Computed values

compound  symmetry  case  experiment  theory  result
A15 Ta3Ge  Pm-3n  neutral C interstitial, 32-atom cell, Ta-rich  -  PET-OMAD-S (machine-learned potential)  formation energy 1.60 eV
4H-carborundum  -  (10-10) slab, slab thickness 10.7 Å, H-passivated  -  SCAN  electron affinity 2.26 eV
HfZrTiSe6  No. 146  -  -  rev-vdW-DF2  formation energy -1.29 eV per atom
ordered K0.5Na0.5F  No. 166  (11-20) slab, thickness t = 8.7 Å  -  PBEsol  surface energy 0.45 J/m²
fcc indium metal  -  -  In (I4/mmm): volume 25.49 Å³/atom (diffraction)  BLYP  volume 31.3 Å³ per atom
TaGe2Sb  No. 160  (11-20) slab, thickness t = 7.3 Å  -  PW91  work function 4.64 eV
graphite (carbon)  No. 194  -  a = 2.46, c = 6.71 Å (graphite, pyrolytic graphite)  rVV10  lattice constant a 2.471 Å; lattice constant c 6.703 Å
Mo2CoS4  No. 12  (001) slab, thickness t = 10.8 Å  -  MACE-MPA-0 (machine-learned potential)  surface energy 1.59 J/m²
β-trisilicon tetranitride  -  (0001) slab, thickness t = 5.8 Å  -  PBEsol  ionization potential 6.24 eV
sodium lanthanum oxide  No. 166  (11-20) slab, thickness t = 7.2 Å  -  LDA  ionization potential 3.96 eV
Zr2GeSiO8  No. 6  -  -  PBEsol  theoretical band gap 2.34 eV
PtPdSi2  No. 31  -  -  PBE  density of states within about 0.4 eV of the Fermi level 0.253 states/eV per atom